Simulation summary

At the PET-OMat-S (machine-learned potential) level, TaMoV2GeSi [Pm] shows an isotropic shear modulus μ (Hill approximation) of 77.27 GPa, a Hill-averaged Young's modulus of 204.2 GPa, a Poisson's ratio from the Hill-averaged bulk and shear moduli of 0.322, a vL (polycrystal) of 5.708 km/s, an isotropic aggregate VS of 2.928 km/s and a Debye temperature from elastic wave velocities of 398.4 K.
At the DFT (PBEsol) level, TlCoF6 [R-3] (remark: doubtful: the average over energy may be far from the value at the Fermi level itself, and can even change the other way) shows an average DOS within approximately ±0.2 eV of the Fermi level of 0.705 states/eV per atom.
At the DFT (r2SCAN) level, InGaAl4Sb4P2 [Cm] shows an electron band mass of 0.12 mₑ.
According to DFT-LDA, TaPt2S2Se4 [P3m1, no. 156] (uniaxial ε_[11-20] = +2%, ε⊥ = 0) has an average DOS within approximately ±0.2 eV of the Fermi level of 0.284 states/eV per atom.
At the MACE-MPA-0 (machine-learned potential) level, Ag3PO4 [Pnma, no. 62] shows a volume of 14.8 Å3/atom. In the lab, Ag3PO4 (P-43n) shows a volume of 13.68 Å³/atom (diffraction).
According to DFT (PBEsol), Ag2ZnSiSSe3 [Cm] (+2.4% biaxial strain in the (001) plane) has a volume of 23.3 Å3/atom.
At the MACE-MPA-0 (machine-learned potential) level, Mn2Ti3GaS8 [R-3m] (remark: not the ground state; without LO-TO splitting) shows a highest Γ-point phonon frequency of 351 cm^-1.
At the DFT (r2SCAN) level, Al2AsSb [R3m] (remark: doubtful) shows an electron band mass of 0.14 mₑ.